First-principles data

1. Ag-In-Au-Sn compound AgIn$_{6}$Au$_{5}$Sn$_{3}$ in P1, no. 1: DFT (r2SCAN) lattice constant a 4.632 Å, lattice constant b 8.091 Å, lattice constant c 10.40 Å
2. Ru-Ir compound Ru$_{7}$Ir$_{3}$ in P-6m2, no. 187, Cu$_\text{Ru}$ center (site 1 of 4), 14.3% Cu: DFT (r2SCAN) lattice constant a 2.708 Å, lattice constant c 21.45 Å, mean distance from the doped site to its 12 nearest neighbours 2.678 Å, change in volume per atom -0.702 %
3. CdTe (cadmium telluride), Pb$_\text{Cd}$ center, 1 in 16: DFT (r2SCAN) lattice constant a 6.604 Å, mean distance from the doped site to its 4 nearest neighbours 3.105 Å, change in volume per atom 2.140 %
4. Ga3PSb2 in Pmm2, Te substituting for Sb (site 3 of 3), 1 in 8: DFT (r2SCAN) lattice constant a 4.186 Å, lattice constant b 12.73 Å, lattice constant c 5.867 Å, mean distance from the doped site to its 4 nearest neighbours 2.760 Å, change in volume per atom 1.373 %
5. GeIr$_{2}$LaSi in I4mm, no. 107: DFT (r2SCAN) lattice constant a 4.159 Å, lattice constant c 10.51 Å
6. V-Mn-Fe-Ga compound VMnFeGa in F-43m, no. 216: DFT (r2SCAN) (remark: doubtful) lattice constant a 5.970 Å, density 7.224 g/cm³, mean distance to the nearest neighbour 2.585 Å, shortest distance between two atoms 2.585 Å
7. Ag$_{2}$GeSeTe$_{2}$ in Cm, no. 8, Br$_\text{Te}$ center, 1 in 12: DFT (r2SCAN) lattice constant a 7.495 Å, lattice constant b 13.02 Å, lattice constant c 7.185 Å, mean distance from the doped site to its 4 nearest neighbours 2.846 Å, change in volume per atom -0.718 %
8. SmCuSi in P63/mmc: DFT-PBEsol lattice constant a 4.083 Å, lattice constant c 8.160 Å [lab value: a = 4.185, c = 7.669 Å (diffraction)]
9. MgRh$_{2}$PtB (magnesium rhodium platinum boride) in P4/mmm, no. 123, P$_\text{B}$ center, 1 in 8: DFT (r2SCAN) lattice constant a 4.124 Å, lattice constant c 4.154 Å, mean distance from the doped site to its 6 nearest neighbours 2.162 Å, change in volume per atom 2.615 %
10. AsSn$_{3}$Te$_{2}$ in P-1, no. 2, Cl$_\text{Te}$ center, 1 in 12: DFT-PBEsol lattice constant a 6.028 Å, lattice constant b 7.564 Å, lattice constant c 8.528 Å, mean distance from the doped site to its 6 nearest neighbours 3.150 Å, change in volume per atom 0.176 %
11. SnN$_{2}$ (tin nitride) in Pa-3, no. 205: DFT (r2SCAN) lattice constant a 5.091 Å, density 7.384 g/cm³, mean distance to the nearest neighbour 1.725 Å, mean distance from N to its nearest neighbour 1.486 Å [lab value: a = 5.068 Å]
12. ScSiGeTaO8 in I-4m2, Nb substituting for Ta, 1 in 4: DFT (r2SCAN) lattice constant a 6.556 Å, lattice constant c 6.055 Å, mean distance from the doped site to its 8 nearest neighbours 2.129 Å, change in volume per atom 0.014 %
13. Mg$_{2}$CdZnO$_{4}$ (magnesium cadmium zinc oxide) in P3m1, no. 156, F$_\text{O}$ center (next to 1 Cd and 3 Zn), 1 in 16: DFT (r2SCAN) lattice constant a 3.333 Å, lattice constant c 10.88 Å, mean distance from the doped site to its 4 nearest neighbours 2.226 Å, change in volume per atom 1.746 %
14. Mn-Co-Ni compound Mn$_{3}$Co$_{5}$Ni$_{2}$ in P4/mmm, no. 123: DFT-PBEsol (remark: not the ground state) lattice constant a 2.433 Å, lattice constant c 17.46 Å
15. Hf$_{5}$Te$_{4}$ (hafnium telluride) in I4/m, no. 87, Ca$_\text{Hf}$ center (13-fold site), 1 in 15: DFT (r2SCAN) lattice constant a 10.79 Å, lattice constant c 3.842 Å, mean distance from the doped site to its 13 nearest neighbours 3.355 Å, change in volume per atom 2.731 %
16. MgV2O6 in C2/c: DFT (r2SCAN) lattice constant a 10.01 Å, lattice constant b 8.971 Å, lattice constant c 5.790 Å, density 3.039 g/cm³, mean distance to the nearest neighbour 1.722 Å, β of the conventional cell 110.9 °